Within PET-MAD-S 1.6 (machine-learned potential), LaRu2As2 (I4/mmm) is found to have a volume of 19.1 Å³ per atom. ordered PbZr0.5Ti0.5O3 (I4/m) was studied in PBEsol, where its lowest optical phonon at the zone centre (negative if imaginary) equals -72.90 cm⁻¹, its mean electronic relative permittivity equals 7.588, its long-wavelength refractive index (mean over directions) equals 2.755 and its birefringence (extraordinary less ordinary index) equals 0.022. Experiment gives PbZr0.5Ti0.5O3 (alloy, P4mm) a refractive index of 2.54 (film, ellipsometry at 633 nm). Experiment gives PbZr0.5Ti0.5O3 (perovskite, P4mm) an electronic permittivity of 5.64 (film, spectroscopic ellipsometry).